Crystal & Space group & System & experiment & Method & Remark & Result \\
\hline
tetragonal MgBePb$_2$P$_4$ & I$\bar{4}$, No. 82 & - & - & DFT-HSE06 & - & mass density 5.114 g cm⁻³; mean NN distance 2.339 Å; lattice parameter along the a axis 5.663 Å; c 11.58 Å; mean interatomic distance between lead and its 4 nearest neighbouring atoms 2.606 Å \\
tetragonal AlSb (aluminum antimonide) & P4$_2$/mnm, No. 136 & - & AlSb (F-43m): volume 28.86 Å³/atom (diffraction) & PET-MAD-S 1.6 (machine-learned potential) & - & average volume per atom 30.9 Å³ per atom \\
trigonal BaCa$_2$MgSi$_2$O$_8$ & P$\bar{3}$, No. 147 & - & - & DFT (LDA) & doubtful: it includes the strain energy of another functional's geometry & formation enthalpy -3.54 eV atom⁻¹ \\
cubic Y$_3$ScRh$_4$Te$_4$ & P$\bar{4}$3m, No. 215 & - & - & mBEEF & - & formation enthalpy -1.26 eV atom⁻¹ \\
trigonal Sn$_2$Ge$_3$C(11$\bar{2}$0) surface & P3m1, No. 156 & film 3.9 angstroms in thickness & - & optB88-vdW & doubtful: it includes the strain energy of another functional's geometry & surface energy 0.68 J/m2 \\
tetragonal LaAuAgGe$_2$ & I$\bar{4}$m2, No. 119 & - & - & DFT-r2SCAN & - & density of states within about 0.2 eV of the Fermi energy 0.262 states/eV per atom \\
rhombohedral BaSrNCl & R3m, No. 160 & neutral Ba vacancy defect (Vac$_\text{Ba}$), 28-atom supercell & - & DD-r2SCANH & - & calculated ε(lowest unoccupied) − ε(highest occupied) 1.522 eV; total spin moment m$_s$ of the cell 2 μB; max. atomic spin moment m$_s$ 0.662 μB \\
rhombohedral La$_2$Ru$_3$Ni & R$\bar{3}$m, No. 166 & - & - & SevenNet-l3i5 (machine-learned potential) & - & incompressibility 126 GPa \\
monoclinic ZrTi$_2$NiSi$_4$ & Pm, No. 6 & neutral Zr vacancy defect (Vac$_\text{Zr}$), 32-atom supercell & - & DFT-PBEsol & - & density of states within about 0.4 eV of the Fermi energy 0.571 states/eV per atom \\
Ti2MnSe6 & C2/m & - & - & DFT-r2SCAN & - & density of states within about 0.4 eV of the Fermi energy 0.294 states/eV per atom; near-E$_F$ spin polarization 33.91 %; max. atomic spin moment m$_s$ 3.311 μB \\
orthorhombic NbFeGe(010) surface & Pnma, No. 62 & film 7.6 angstroms in thickness & - & DFT-PBEsol & - & work function Φ 4.61 eV \\
trigonal Hf$_6$ZrNbN$_8$ & P3m1, No. 156 & - & - & OFR2 & - & density of states within about 0.4 eV of the Fermi energy 0.261 states/eV per atom \\
La7RuPt4 & Cm & neutral La vacancy (site 1 of 7), 36-atom cell, from the pure elements & - & r2SCAN+D3(BJ) & - & E$_f$ 2.37 eV \\
Cd5S3Se2 & Immm & neutral S vacancy (site 2 of 2), 30-atom cell & - & DFT-HSE06 & - & calculated largest spacing between adjacent energy levels near the Fermi level 0.548 eV; calculated ε(lowest unoccupied) − ε(highest occupied) 0.000 eV \\
tetragonal Y$_5$PdCu$_4$(110) surface & P4/mmm, No. 123 & film 4.9 angstroms in thickness & - & DFT-r2SCAN & - & work function Φ 3.14 eV \\
cubic Ca$_4$Al$_6$O$_{13}$ (tetracalcium trialuminate) & I$\bar{4}$3m, No. 217 & Pb at the Al position (Pb$_\text{Al}$), 1 out of 12 & - & HLE16 & - & calculated ε(lowest unoccupied) − ε(highest occupied) 0.833 eV \\
orthorhombic Mg$_2$ZnSi(010) surface & Amm2, No. 38 & film 9.7 angstroms in thickness & - & DFT-PBEsol & - & surface energy 0.95 J/m2 \\
rhombohedral In$_4$BiSb$_3$O$_8$ & R$\bar{3}$m, No. 166 & - & - & HSEsol & - & calculated band gap 0.00 eV \\
orthorhombic Cs$_2$Pt$_3$Se$_4$ & Fmmm, No. 69 & Br at the Se position (Br$_\text{Se}$), 1 out of 16 & - & TASK & - & total spin moment m$_s$ of the cell 0.998 μB; max. atomic spin moment m$_s$ 0.234 μB \\
orthorhombic Au$_7$AgIn$_6$Sn$_2$ & Pmm2, No. 25 & neutral antisite Au on the In sublattice (Au$_\text{In}$) (site 4 of 4), 32-atom supercell & - & r2SCAN+SOC & - & density of states within about 0.4 eV of the Fermi energy 0.316 states/eV per atom \\
tetragonal STO & - & Zn at the Ti position (Zn$_\text{Ti}$), 1 out of 8 & - & LDA+U & doubtful: the moment doesn't fit the electron count, so bands are partly filled on this k-mesh & total spin moment m$_s$ of the cell 1.074 μB; max. atomic spin moment m$_s$ 0.118 μB \\
BaAg4As2 & P42/mnm & (001) surface, 6.4 Å film & - & DFT-HSE06 & - & work function Φ 4.07 eV \\
NaMnCl3 & R-3 & Al substituting for Mn, 1 in 6 & - & PET-OMat-S (machine-learned potential) & - & substitution energy 0.24 eV \\
Sr2AgZn & P4/mmm & neutral Ag interstitial, 32-atom cell & - & DFT-r2SCAN & - & largest host-atom relaxation distance 1.301 Å \\
monoclinic ordered Sc$_2$PSe$_{0.5}$S$_{0.5}$ & C2/c, No. 15 & - & - & r2SCAN+rVV10 & - & density of states within about 0.4 eV of the Fermi energy 0.364 states/eV per atom \\
triclinic LaY$_5$Ta$_2$O$_{14}$ & P1, No. 1 & dopants on nearby sites & - & DFT-PBEsol & - & calculated largest spacing between adjacent energy levels near the Fermi level 3.557 eV; calculated ε(lowest unoccupied) − ε(highest occupied) 3.557 eV \\
trigonal PtAgF$_6$ & P$\bar{3}$1c, No. 163 & neutral Pt vacancy defect (Vac$_\text{Pt}$), 48-atom supercell & - & DFT-PBEsol & - & density of states within about 0.4 eV of the Fermi energy 0.531 states/eV per atom \\
Ga2AlB5N8 & Pm & neutral Li interstitial, 32-atom cell, from the pure elements & - & r2SCAN+D3(BJ)-ATM & doubtful: it includes the strain energy of another functional's geometry & E$_f$ 3.10 eV \\
Nb6WCN6 & Cm & phosphorus on the nitrogen site (site 3 of 6), 1 in 12 & - & HISS & - & density of states within about 0.4 eV of the Fermi energy 0.048 states/eV per atom \\
ZrNbCo4 & F-43m & - & - & rMS-RPBEl & - & density of states within about 0.4 eV of the Fermi energy 1.124 states/eV per atom; near-E$_F$ spin polarization 10.66 %; max. atomic spin moment m$_s$ 1.245 μB \\
tetragonal Ti$_5$ZnAl$_4$ & P4/mmm, No. 123 & neutral Zn vacancy defect (Vac$_\text{Zn}$), 40-atom supercell, elemental reference states & - & DFT-r2SCAN & - & E$_f$ 2.29 eV \\
tetragonal CaY$_3$Ag$_4$ & P4/mmm, No. 123 & neutral Ca vacancy defect (Vac$_\text{Ca}$), 32-atom supercell & - & r2SCAN+SOC & - & density of states within about 0.4 eV of the Fermi energy 0.717 states/eV per atom \\